First-principles data

crystal, symmetry, system, functional, result, experiment
orthorhombic Fe2MnO4, Imma, "double counting: following, kelvin: 600", "PBEsol+DMFT at 600 K, paramagnetic", paramagnet's gap by DMFT 4.4 eV; paramagnet's largest lasting local moment along one axis by DMFT 4.8 μB; largest instantaneous local moment along one axis by DMFT 4.80 μB, "Fe2MnO4 (Fd-3m): band gap 1.5 eV (nanostructure, 6 nm, diffuse reflectance)"
hexagonal Rh6CrV, P-6m2, "double counting: fixed, kelvin: 600", "PBEsol+DMFT at 600 K with a fixed double counting, paramagnetic", "paramagnet's gap by DMFT 0.0 eV; mass enhancement by DMFT 1.4; electronic heat capacity coefficient γ by DMFT, per formula unit 20.9 mJ/(mol K²); lasting local moment by DMFT 0.9 μB; instantaneous local moment by DMFT 2.41 μB", -
rhombohedral CrScAg2O4, R-3m, "double counting: following, kelvin: 600", "PBEsol+DMFT at 600 K, paramagnetic", paramagnet's gap by DMFT 2.1 eV; paramagnet's largest lasting local moment along one axis by DMFT 2.9 μB; largest instantaneous local moment along one axis by DMFT 3.08 μB, -
monoclinic MnB2O4, C2/c, "double counting: following, kelvin: 600", "PBEsol+DMFT at 600 K, paramagnetic", paramagnet's gap by DMFT 6.2 eV; paramagnet's largest lasting local moment along one axis by DMFT 4.9 μB; largest instantaneous local moment along one axis by DMFT 4.89 μB, -
tetragonal SnFe2Ti2, P4/mbm, "double counting: fixed, kelvin: 600", "PBEsol+DMFT at 600 K with a fixed double counting, paramagnetic", "paramagnet's gap by DMFT 0.0 eV; mass enhancement by DMFT 2.0; electronic heat capacity coefficient γ by DMFT, per formula unit 34.6 mJ/(mol K²); paramagnet's largest lasting local moment along one axis by DMFT 0.9 μB; largest instantaneous local moment along one axis by DMFT 1.94 μB", -
alpha-Cr2O3, -, "u: 6.5, double counting: following, kelvin: 600", "PBEsol+DMFT at 600 K with U = 6.5 eV, paramagnetic", paramagnet's gap by DMFT 2.4 eV; paramagnet's largest lasting local moment along one axis by DMFT 2.9 μB; largest instantaneous local moment along one axis by DMFT 3.05 μB, Cr2O3 (R-3c): band gap 3.3 eV (crystalline)
triclinic FeB2O4, P-1, "double counting: following, kelvin: 600", "PBEsol+DMFT at 600 K, paramagnetic", paramagnet's gap by DMFT 4.7 eV; paramagnet's largest lasting local moment along one axis by DMFT 3.9 μB; largest instantaneous local moment along one axis by DMFT 3.89 μB, -
spinel Fe2CoO4, Fd-3m, "u: 3.3, double counting: following, kelvin: 600", "PBEsol+DMFT at 600 K with U = 3.3 eV, paramagnetic", paramagnet's gap by DMFT 1.8 eV; paramagnet's largest lasting local moment along one axis by DMFT 4.6 μB; largest instantaneous local moment along one axis by DMFT 4.65 μB, -
tetragonal CrGe2O6, P42/mnm, "double counting: following, kelvin: 1200", "PBEsol+DMFT at 1200 K, paramagnetic", paramagnet's gap by DMFT 0.3 eV; paramagnet's largest lasting local moment along one axis by DMFT 2.0 μB; largest instantaneous local moment along one axis by DMFT 2.33 μB, -
orthorhombic Rh3Te2, Cmcm, "double counting: fixed, kelvin: 600", "PBEsol+DMFT at 600 K with a fixed double counting, paramagnetic", "paramagnet's gap by DMFT 0.0 eV; mass enhancement by DMFT 1.2; electronic heat capacity coefficient γ by DMFT, per formula unit 8.4 mJ/(mol K²); paramagnet's largest lasting local moment along one axis by DMFT 0.1 μB; largest instantaneous local moment along one axis by DMFT 1.18 μB", -
Cr4FeGaSi2, I4/mcm, "double counting: fixed, kelvin: 600", "PBEsol+DMFT at 600 K with a fixed double counting, paramagnetic", "paramagnet's gap by DMFT 0.0 eV; mass enhancement by DMFT 1.9; electronic heat capacity coefficient γ by DMFT, per formula unit 67.5 mJ/(mol K²); paramagnet's largest lasting local moment along one axis by DMFT 1.1 μB; largest instantaneous local moment along one axis by DMFT 2.02 μB", -
RbV3Sb5, P6/mmm, "double counting: fixed, kelvin: 600", "PBEsol+DMFT at 600 K with a fixed double counting, paramagnetic", "paramagnet's gap by DMFT 0.0 eV; mass enhancement by DMFT 1.3; electronic heat capacity coefficient γ by DMFT, per formula unit 21.3 mJ/(mol K²); paramagnet's largest lasting local moment along one axis by DMFT 0.3 μB; largest instantaneous local moment along one axis by DMFT 1.92 μB", "RbV3Sb5 (P6/mmm): band gap 0 eV (a metal, no gap)"
monoclinic NbRuAg2O6, C2, "double counting: following, kelvin: 600", "PBEsol+DMFT at 600 K, paramagnetic", paramagnet's gap by DMFT 0.7 eV; paramagnet's largest lasting local moment along one axis by DMFT 2.3 μB; largest instantaneous local moment along one axis by DMFT 2.66 μB, -
KLaTcO4, P4/nmm, "double counting: following, kelvin: 600", "PBEsol+DMFT at 600 K with no U on the anions, paramagnetic", paramagnet's gap by DMFT 0.0 eV; paramagnet's largest lasting local moment along one axis by DMFT 2.1 μB; largest instantaneous local moment along one axis by DMFT 2.49 μB, -
hexagonal SnCoZr, P-62m, "double counting: fixed, kelvin: 600", "PBEsol+DMFT at 600 K with a fixed double counting, paramagnetic", "paramagnet's gap by DMFT 0.0 eV; mass enhancement by DMFT 1.3; electronic heat capacity coefficient γ by DMFT, per formula unit 2.8 mJ/(mol K²); paramagnet's largest lasting local moment along one axis by DMFT 0.2 μB; largest instantaneous local moment along one axis by DMFT 1.45 μB", -
monoclinic VTeS, C2/m, "double counting: fixed, kelvin: 600", "PBEsol+DMFT at 600 K with a fixed double counting, paramagnetic", "paramagnet's gap by DMFT 0.0 eV; mass enhancement by DMFT 2.1; electronic heat capacity coefficient γ by DMFT, per formula unit 14.0 mJ/(mol K²); paramagnet's largest lasting local moment along one axis by DMFT 0.9 μB; largest instantaneous local moment along one axis by DMFT 2.02 μB", -
ThMn2Si2, I4/mmm, "double counting: fixed, kelvin: 600", "PBEsol+DMFT at 600 K with a fixed double counting, paramagnetic", paramagnet's gap by DMFT 0.0 eV; paramagnet's largest lasting local moment along one axis by DMFT 2.6 μB; largest instantaneous local moment along one axis by DMFT 3.04 μB, -
TiTe, P63/mmc, "double counting: fixed, kelvin: 600", "PBEsol+DMFT at 600 K with a fixed double counting, paramagnetic", "paramagnet's gap by DMFT 0.0 eV; mass enhancement by DMFT 2.2; electronic heat capacity coefficient γ by DMFT, per formula unit 14.7 mJ/(mol K²); paramagnet's largest lasting local moment along one axis by DMFT 0.9 μB; largest instantaneous local moment along one axis by DMFT 1.89 μB", -
MgMn3As2, P4/nmm, "double counting: fixed, kelvin: 600", "PBEsol+DMFT at 600 K with a fixed double counting, paramagnetic", paramagnet's gap by DMFT 0.0 eV; paramagnet's largest lasting local moment along one axis by DMFT 3.8 μB; largest instantaneous local moment along one axis by DMFT 3.91 μB, -
rhombohedral PtCu3KO6, R-3m, "double counting: following, kelvin: 600", "PBEsol+DMFT at 600 K, paramagnetic", "paramagnet's gap by DMFT 0.0 eV; mass enhancement by DMFT 2.8; electronic heat capacity coefficient γ by DMFT, per formula unit 50.9 mJ/(mol K²); paramagnet's largest lasting local moment along one axis by DMFT 0.5 μB; largest instantaneous local moment along one axis by DMFT 0.90 μB", -
cubic Co7Ge, Im-3m, "double counting: fixed, kelvin: 1200", "PBEsol+DMFT at 1200 K with a fixed double counting, paramagnetic", "paramagnet's gap by DMFT 0.0 eV; mass enhancement by DMFT 2.5; electronic heat capacity coefficient γ by DMFT, per formula unit 236.5 mJ/(mol K²); paramagnet's largest lasting local moment along one axis by DMFT 1.4 μB; largest instantaneous local moment along one axis by DMFT 1.77 μB", -
tetragonal Ni2KTeSe, I4mm, "double counting: fixed, kelvin: 600", "PBEsol+DMFT at 600 K with a fixed double counting, paramagnetic", "paramagnet's gap by DMFT 0.0 eV; mass enhancement by DMFT 1.9; electronic heat capacity coefficient γ by DMFT, per formula unit 27.1 mJ/(mol K²); paramagnet's largest lasting local moment along one axis by DMFT 0.3 μB; largest instantaneous local moment along one axis by DMFT 1.04 μB", -
hexagonal Ni9Fe3Li2Si4P3, P-6, "double counting: fixed, kelvin: 300", "PBEsol+DMFT at 300 K with a fixed double counting, paramagnetic", "paramagnet's gap by DMFT 0.0 eV; mass enhancement by DMFT 2.5; electronic heat capacity coefficient γ by DMFT, per formula unit 97.6 mJ/(mol K²); paramagnet's largest lasting local moment along one axis by DMFT 0.9 μB; largest instantaneous local moment along one axis by DMFT 1.97 μB", -
tetragonal FeMoLi2As2, P-4m2, "double counting: fixed, kelvin: 600", "PBEsol+DMFT at 600 K with a fixed double counting, paramagnetic", paramagnet's gap by DMFT 0.0 eV; paramagnet's largest lasting local moment along one axis by DMFT 1.8 μB; largest instantaneous local moment along one axis by DMFT 2.34 μB, -